Computed values

MoSnSe<sub>4</sub> (P-6m2) / rev-vdW-DF2 / a-axis length: 3.532 Å / unit-cell parameter c: 12.72 Å
Rh<sub>2</sub>SrGe<sub>2</sub> (I4/mmm) / DFT (PBE) / a-axis length: 4.234 Å / unit-cell parameter c: 10.90 Å / theoretical density: 7.456 g/cm³ / mean NN distance: 2.644 Å / min. internuclear distance: 2.474 Å; vs experiment: a = 4.193, c = 10.724 Å (powder XRD)
Cu2InAlO4 (P-1), Pb substituting for Al, 1 in 4 / DFT (PBE) / a-axis length: 3.225 Å / lattice constant b: 5.595 Å / unit-cell parameter c: 6.077 Å / average nearest-neighbor distance at the 6-coordinate dopant site: 2.442 Å / per-atom volume change ΔV/V<sub>0</sub>: 6.559 %
HfTiSe2Te2 (Pm), Cl substituting for Te (next to 1 Hf and 2 Ti), 1 in 8 / r2SCAN+D3(BJ) / a-axis length: 6.438 Å / lattice constant b: 3.742 Å / unit-cell parameter c: 6.469 Å / average nearest-neighbor distance at the 3-coordinate dopant site: 2.644 Å / per-atom volume change ΔV/V<sub>0</sub>: -0.958 %
NbRuO<sub>4</sub> (Cmmm) / DFT (PBEsol) / a-axis length: 6.493 Å / lattice constant b: 6.593 Å / unit-cell parameter c: 3.092 Å / theoretical density: 6.472 g/cm³ / mean NN distance: 1.997 Å / average distance between Nb and its 6 nearest neighbours: 2.006 Å
Pt3In7 (Im-3m), Ga substituting for In (7-fold site), 3.57% Ga / DFT (r2SCAN) / a-axis length: 9.488 Å / average nearest-neighbor distance at the 7-coordinate dopant site: 2.841 Å / per-atom volume change ΔV/V<sub>0</sub>: -0.879 %
smithsonite (ZnCO<sub>3</sub>) (R-3c), sodium on the zinc site (Na<sub>Zn</sub>), 1 in 8 / DFT (PBE) / a-axis length: 4.730 Å / unit-cell parameter c: 15.56 Å / average nearest-neighbor distance at the 6-coordinate dopant site: 2.335 Å / per-atom volume change ΔV/V<sub>0</sub>: 2.584 %
TiHfC<sub>2</sub> (Pmmn) / DFT (PBE) / a-axis length: 3.183 Å / lattice constant b: 4.520 Å / unit-cell parameter c: 6.355 Å / theoretical density: 9.094 g/cm³ / mean NN distance: 2.214 Å / min. internuclear distance: 2.187 Å
GeSb2Se2Te2 (R3m) / rev-vdW-DF2 / a-axis length: 4.145 Å / unit-cell parameter c: 40.23 Å / theoretical density: 6.068 g/cm³ / mean NN distance: 2.879 Å / average spacing between adjacent layers: 13.41 Å
WCoP (Pnma) / DFT (r2SCAN) / a-axis length: 5.756 Å / lattice constant b: 3.730 Å / unit-cell parameter c: 6.685 Å / theoretical density: 12.67 g/cm³ / mean NN distance: 2.231 Å / min. internuclear distance: 2.167 Å
CuPt-type GaInP<sub>2</sub>, silicon on the phosphorus site (Si<sub>P</sub>) (next to 1 P), 1 in 14 / DFT (PBEsol) / a-axis length: 3.967 Å / unit-cell parameter c: 20.11 Å / mean shortest interatomic distance from the doping site: 2.230 Å / per-atom volume change ΔV/V<sub>0</sub>: 0.315 %
SnGe4 (Cm) / DFT (PBEsol) / a-axis length: 7.179 Å / lattice constant b: 4.147 Å / unit-cell parameter c: 17.10 Å